SnSeS (P3m1, no. 156), superlattice with a 2 + 2 repeat | rev-vdW-DF2 | me*: 0.29 m₀
TaRhCuPt3 (R3m) | r2SCAN | electronic DOS in a window of about ±0.4 eV centered on the Fermi energy: 0.725 states/eV per atom
Fe4MnCoPt4Ni2 (P4mm), 2 + 2 superlattice | PBEsol | electronic DOS in a window of about ±0.4 eV centered on the Fermi energy: 0.979 states/eV per atom | spin polarization P close to the Fermi level: -39.30 % | largest atomic spin magnetic moment: 3.321 μB
Pd6SeS (Amm2, no. 38), superlattice with a 1 + 1 repeat | LDA (remark: doubtful: it includes the strain energy of another functional's geometry) | ΔEf: -0.2 eV/atom
YAgGe (P63/mmc, no. 194) | r2SCAN | mass density: 7.003 g/cm3 | average distance from each atom to its closest neighbor: 2.764 angstrom | lattice parameter a: 4.433 angstrom | length of lattice vector c: 7.507 angstrom | mean Ge–neighbor distance (3 nearest neighbors): 2.559 angstrom
TaNbSe2S2 (Cm), 1 + 1 superlattice | rVV10 | calculated energy band gap: 0.0 eV
HfGe (Pnma, no. 62) | r²SCAN+D3(BJ) | calculated energy band gap: 0.0 eV [experiment: band gap = 0 eV (metallic, no gap)]
Y3Sc3Zn2N2 (R-3m, no. 166), superlattice with a 1 + 1 repeat | optB88-vdW | electronic DOS in a window of about ±0.4 eV centered on the Fermi energy: 0.820 states/eV per atom
Co4Ni4N (I4/mmm, no. 139), superlattice with a 1 + 1 repeat | HSE12s | calculated energy band gap: 0.0 eV
TlRbLi2TeSe (P4mm, no. 99), superlattice with a 1 + 1 repeat | MACE-MPA-0 (machine-learned potential) | polycrystalline shear modulus in the Voigt-Reuss-Hill approximation: 5.11 GPa | Hill-averaged Young's modulus: 13.70 GPa | second-order elastic constant C11: 33.33 GPa | second-order elastic constant C12: -2.00 GPa | second-order elastic constant C13: 11.33 GPa | second-order elastic constant C33: 20.29 GPa
Hf2GaC (R3m, no. 160) | HSE06 | ΔEf: -0.8 eV/atom
MoCoRhGa (P4/nmm, no. 129), superlattice with a 1 + 1 repeat | PBEsol | ΔEf: -0.2 eV/atom